DFT results

In experiments on unstrained MnS2 (Pa-3), the band gap is 2.0 eV (approximate value quoted from Zhou et al.). Calculations on MnS2 [P63mc] (-3.6% biaxial strain in the (0001) plane) with r2SCAN+rVV10 yield a calculated E$_{gap}$ of 0.00 eV.
With DFT-PBEsol, we obtain for tetragonal Bi$_2$HfN$_2$S$_2$ [I4/mmm, No. 139] a calculated density of 8.950 g/cm3, a mean nearest-neighbour distance of 2.405 Å, a unit-cell edge length a of 4.178 Å, a unit cell dimension c of 14.64 Å and a mean Bi-site bond distance (CN = 14) of 3.086 Å.
With DFT-HSE06, we obtain for cubic Cr$_2$Ir [Fd$\bar{3}$m, No. 227] a calculated E$_{gap}$ of 0.00 eV.
Calculations on tetragonal Ti$_8$Rh [I4/mmm, No. 139] with rVV10 yield a volume per atom of 16.6 Å3/atom.
Calculations on orthorhombic CeGa [Cmcm, No. 63] (-2% biaxial strain in the (001) plane) with LDA+SOC yield a total magnetic moment per atom of 0.34 μB/atom.
With DFT-r2SCAN, we obtain for orthorhombic Zn$_2$CuGaSe$_4$ [Amm2, No. 38] a heat of formation of -0.66 eV atom⁻¹.
Calculations on triclinic C$_4$H$_{10}$N$_4$S$_2$ [P$\bar{1}$, No. 2] (at 4 GPa) with DFT (LDA) yield a calculated direct band gap of 3.364 eV.
With MACE-MPA-0 (machine-learned potential), we obtain for monoclinic Co$_3$Ni$_3$Ge$_2$Si$_4$ [Pm, No. 6] (+1.12% shear strain between [100] and [010]) an energy relative to the unstrained structure of 0.434 meV/atom and a shear stress component of 1.034 GPa.
With DFT-r2SCAN, we obtain for rhombohedral Ba$_2$BiAsO$_6$ [R$\bar{3}$, No. 148] (on the lattice of Ba2BiSbO6) (remark: doubtful) a Debye temperature (elastic) of 356.4 K.
With DFT (LDA), we obtain for Sr4Ir4Ga2PbGe [I4mm] (remark: doubtful: it includes the strain energy of another functional's geometry) a heat of formation of -0.44 eV atom⁻¹.
With DFT-HSE06, we obtain for orthorhombic Fr$_3$KBrCl$_3$ [Amm2, No. 38] a lowest photon energy hν with α ≥ 10 μm⁻¹ of 6.460 eV, a reflectivity R(λ = 589 nm) of 5.194 %, a 589 nm refractive index of 1.590, an absorption index k at 589 nm of 0.000, a 193 nm refractive index of 1.891 and an absorption index k at 193 nm of 0.146.
With mTASK, we obtain for Ba2IrAu [R3m] (-1.2% biaxial strain in the (0001) plane) (remark: doubtful: the average over energy may be far from the value at the Fermi level itself, and can even change the other way) a density of states within about 0.2 eV of the Fermi energy of 0.563 states/eV per atom.